We ran DFT (PBE) on orthorhombic intermetallic VMnZn [#40] and found that its volume is 13 Å³ per atom.

When tetragonal intermetallic RuNiAl2 [#123] is calculated with MACE-MPA-0 (machine-learned potential), the elastic constant C44 is 130.8 GPa, the Poisson's ratio (Hill average) is 0.261, the longitudinal speed of sound in a polycrystal is 6.974 km/s, the transverse speed of sound in a polycrystal is 3.969 km/s and the elastic Debye temperature is 561.2 K.

We ran rev-vdW-DF2 on hexagonal GaB5N6 [#189] and found that its hole mass (harmonic mean over directions) is 0.923 m_e.

When La2LuAlO6 [C2/m] is calculated with r2SCAN meta-GGA, the calculated band gap is 4.3 eV.

We ran HSE06@PBE on tetragonal strontium hafnium tin oxide Sr2HfSnO6 [#87] and found that its calculated smallest direct gap is 5.599 eV.

We ran AM05 on orthorhombic LiInSeTe [#24] ((001) plane strained biaxially by -0.75%) and found that its volume is 30 Å³ per atom.

We ran WC on α-Fe (-3.6% strain applied along the [001] axis) and found that its density of states within about 0.2 eV of the Fermi level is 0.963 states/eV per atom, its mean Fermi velocity is 4.201 10⁵ m/s, its spin polarisation near the Fermi level is 40.47 % and its largest spin moment on one atom is 2.081 μB. As measured, unstrained Fe (Im-3m) has an ordered moment of 2.2 μB (for Fe, neutron scattering).

When hexagonal ordered NiSe0.5S0.5 [#187] is calculated with MACE-MPA-0 (machine-learned potential), the bulk modulus is 119 GPa.

We ran DFT-LDA on orthorhombic copper gallium selenide CuGaSe2 [#31] and found that its density of states within about 0.4 eV of the Fermi level is 0.082 states/eV per atom and its energy relative to the I-42d order is 60.06 meV/atom.

When trigonal ordered HgSe0.5Te0.5 [#156] is calculated with DFT (PBE), the volume is 34 Å³ per atom.

We ran DFT (PBEsol) on Ir2GeSi [Pmn21] and found that its volume is 15 Å³ per atom.

We ran r2SCAN meta-GGA on L21 Co2CrGa and found that its magnetic moment is 0.8 μB per atom. Experiment gives it a saturation moment per atom of 0.752 μB (L2_1 Heusler).

When wurtzite AlSb ((11-20) plane strained biaxially by -0.5%) is calculated with HSE06 hybrid DFT, the calculated smallest direct gap is 1.446 eV. When unstrained AlSb (F-43m) is measured, the smallest direct gap is 2.3 eV (300 K).

When trigonal zirconium tungsten vanadium carbide ZrWVC3 [#156] is calculated with PET-OMAD-S (machine-learned potential), the bulk modulus is 285 GPa.

When MnP-type FeP [Pnma] (+3% biaxial strain in the (010) plane) is calculated with DFT (PBEsol), the lattice constant a is 5.256 Å, the lattice constant b is 2.929 Å, the lattice constant c is 5.887 Å, the density is 6.364 g/cm³, the mean distance to the nearest neighbour is 2.241 Å and the shortest distance from P to its first shell of neighbours is 2.241 Å. In the lab, FeP (orthorhombic MnP-type, Pnma) shows a = 5.203, b = 3.108, c = 5.802 Å (Pnma setting, powder X-ray diffraction, on the paper's own axes). In the lab, unstrained FeP (Pnma) shows a density of 6.187 g/cm³ (X-ray).

We ran PET-OMat-S (machine-learned potential) on TaSi5C5Sn [P3] (-1.5% uniaxial strain along [11-20]) and found that its volume is 12 Å³ per atom.